Calculated properties

Task: estimate the r2SCAN result for kesterite-type Ag2ZnGeS4.
Answer: volume 21 Å³/atom

Q: What does PBE give for CoS2 (space group Pa-3)?
A: The volume is 14 Å³/atom.
Experimentally, CoS2 (Pa-3) has a volume of 14.16 Å³/atom (295 K, diffraction).

Task: estimate the r2SCAN+rVV10 result for rhombohedral lutetium tantalum carbide Lu2TaC2 (space group No. 166).
Answer: volume 16 Å³/atom

Task: estimate the PBE result for tetragonal CsAs4F13 (space group No. 82).
Answer: volume 19 Å³/atom
Experimentally, it has a volume of 17.10 Å³/atom (200 K, diffraction).